First-principles data

With DFT (PBEsol), we obtain for cubic Co2RuSi [Fm-3m] a lowest optical phonon at the zone centre (negative if imaginary) of 173.6 cm⁻¹.

With MACE-MPA-0 (machine-learned potential), we obtain for tetragonal AlPO4 [I-4] a shear modulus (Hill average) of 23.54 GPa, a Young's modulus (Hill average) of 52.57 GPa, an elastic constant C11 of 74.70 GPa, an elastic constant C12 of -27.58 GPa, an elastic constant C13 of 14.11 GPa and an elastic constant C33 of 62.31 GPa. Experimentally, AlPO4 (berlinite, P3121) has a shear modulus of 33 GPa (single crystal, 298 K, isotropic average).

With HSE06@PBE, we obtain for orthorhombic GaAlNP [Pmc2_1] (+1.5% biaxial strain parallel to (001), zero out-of-plane strain) a computed band gap of 0.91 eV.

Calculations on an atomically thin sheet of InS (+0.8% in-plane uniaxial strain perpendicular to the shortest lattice vector) with DFT (PBEsol) yield an electron affinity of 4.52 eV.

Calculations on orthorhombic W2PtNi [Pmmm] ((001)-plane biaxial strain: +0.5%) with DFT (PBEsol) yield a volume of 14.2 Å³/atom.

With DFT (PBEsol), we obtain for trigonal WMoCSi [P3m1] ((0001)-plane biaxial strain: +2%) a volume of 12.7 Å³/atom.

With DFT (PBEsol), we obtain for orthorhombic Co4HfNbSi4 [Cmmm] ((010)-plane biaxial strain: +1.6%) a density of states within about 0.2 eV of the Fermi level of 0.582 states/eV per atom.

With DFT (PBEsol), we obtain for Zn2ScAl3O8 [R-3m] a hole mass (harmonic mean over directions) of 1.318 m_e, a shear modulus (Hill average) of 94.01 GPa, a Young's modulus (Hill average) of 241.5 GPa, an elastic constant C11 of 320.2 GPa and an elastic constant C12 of 115.2 GPa.

With DFT (PBEsol), we obtain for tetragonal Sc2GaN3 [I4/mmm] (-3.6% [001] uniaxial strain, lateral dimensions fixed) a computed band gap of 0.23 eV.

Calculations on monoclinic MnPS3 [C2/m] with optB88-vdW (remark: not the ground state) yield a largest spin moment on one atom of 4.298 μB. In the lab, it shows an ordered moment of 4.43 μB (monoclinic layered, antiferromagnetic, for Mn, neutron powder diffraction).

Calculations on orthorhombic Sn2BiTaO6 [Pmm2] with DFT (PBE) yield a hole mass (harmonic mean over directions) of 1.363 m_e.

With DFT-LDA, we obtain for Mn2P2S3Se3 [Cm] a mean electron effective mass of 1.35 m_e.